DFT results

crystal  symmetry  system  method  remark  result  experimental value
RuRh  C2  -1% biaxial strain in the (010) plane  PBE  -  N(E) within ~0.2 eV of E_F 0.941 states/eV per atom  -
AlGe₂TaO₆  Fm-3m, #225  -  SevenNet-l3i5 (machine-learned potential)  -  lowest zone-center optical phonon frequency (negative if imaginary) -262.1 cm^-1  -
FePtSi (iron platinum silicide)  Fdd2, #43  -  PBE  -  V/N 14.6 Å³ per atom  -
perovskite GdScO₃  -  -  MS2  -  conduction-band effective mass 3.18 m0  -
YAl₃O₆ (yttrium aluminum oxide)  Cm, #8  constrained to the ScAl₃O₆ lattice  TPSS  -  computed bandgap 4.30 eV  -
Pb2SSe  P4/mmm  +2% uniaxial strain along [001], other dimensions held  PBEsol  doubtful: the gap is so narrow that the bands may be crossed or inverted  computed minimum direct energy gap 0.116 eV  unstrained PbS0.5Se0.5 (alloy, Fm-3m): band gap 0.33 eV (300 K)
B₂NAs  P3m1, #156  -  rev-vdW-DF2  -  formation enthalpy 0.27 eV atom⁻¹  -
BeAl intermetallic  P-6m2, #187  at 12 GPa  rev-vdW-DF2  -  V/N 11.5 Å³ per atom  -
Sc2InAlN4  Cmmm  -  PBE  doubtful  mean electronic dielectric constant ε_∞ 10.11; mean long-wavelength refractive index 3.179  -
TiS₂ (titanium sulfide)  -  2D sheet, constrained to the SnS₂ lattice  WC+SOC  -  computed minimum direct energy gap 0.552 eV  -
LaSc₂N₃ (lanthanum scandium nitride)  P-3m1, #164  -  r²SCAN  -  computed minimum direct energy gap 0.648 eV  -
graphite (C)  P63/mmc  -  rev-vdW-DF2  -  lowest zone-center optical phonon frequency (negative if imaginary) 46.48 cm^-1  -
W2SiC  P4/mmm  on the lattice of Ta2SiC  r²SCAN  -  Debye temperature derived from elastic moduli 332.6 K  -
ScP₂S₄Cl  P4/mmm, #123  -  r²SCAN  -  V/N 22.4 Å³ per atom  -
beta-CuCl  -  ε_[1-100] = +1%, uniaxial  GFN1-xTB (tight binding)  without LO-TO splitting  highest-frequency Γ mode without LO–TO splitting 255 cm^-1  unstrained CuCl (F-43m): highest zone-centre phonon 173 cm⁻¹ (single crystal, 80 K, Raman)
NbWS2Se2  -  sheet, +0.75% biaxial strain in its plane  LDA  doubtful  WF 5.56 eV  -
MnCoPd₃Ni₃ intermetallic  P-4m2, #115  -  r²SCAN+rVV10  -  N(E) within ~0.2 eV of E_F 0.567 states/eV per atom; spin polarization near E_F -54.46 %; largest single-site spin moment (m_max) 3.821 μB  -
Mg₂Pb intermetallic  Fm-3m, #225  -  PBEsol  -  Voigt–Reuss–Hill shear modulus 22.60 GPa; E_Hill 56.76 GPa; elastic tensor component C11 64.84 GPa; elastic tensor component C12 25.70 GPa; elastic tensor component C44 24.88 GPa; Voigt-Reuss-Hill Poisson ratio ν_VRH 0.256  shear modulus 28.3 GPa, Young's modulus 68.2 GPa, C11 71.7 GPa, C12 22.1 GPa, C44 30.9 GPa, Poisson's ratio 0.21
Ag₂Cl₃ (silver chloride)  R-3c, #167  -  PBE+SOC  -  N(E) within ~0.2 eV of E_F 1.143 states/eV per atom  -
ordered Sc₀.₅Al₀.₅N  P3m1, #156  constrained to the AlGaN₂ lattice  PBE  -  average nearest-neighbour interatomic distance 1.886 Å; mean Sc-site bond distance (CN = 4) 1.995 Å  -
ordered W₀.₅Mo₀.₅N  Pmm2, #25  ε_[010] = -0.75%, uniaxial  PBEsol  -  lowest zone-center optical phonon frequency (negative if imaginary) 116.4 cm^-1  -
Rh₂S₃ (rhodium sulfide)  R-3c, #167  at 3 GPa  MACE-MPA-0 (machine-learned potential)  without LO-TO splitting  highest-frequency Γ mode without LO–TO splitting 322 cm^-1  -
tetragonal PbTiO₃  P4mm, #99  ε_[110] = -0.8%, uniaxial  PET-OMat-S (machine-learned potential)  doubtful: it relaxed to a cell whose proportions differ from the given one's by over 8%  V/N 14.0 Å³ per atom  unstrained PbTiO3 (P4mm): volume 12.62 Å³/atom (298 K, diffraction)
MoFeGa intermetallic  I4mm, #107  ε_[001] = +3.6%, uniaxial  AM05  doubtful  N(E) within ~0.2 eV of E_F 0.710 states/eV per atom; average v_F 3.109 10⁵ m/s; strain energy E_s 5.306 meV/atom; axial stress under uniaxial loading (tensile positive) 4.114 GPa  -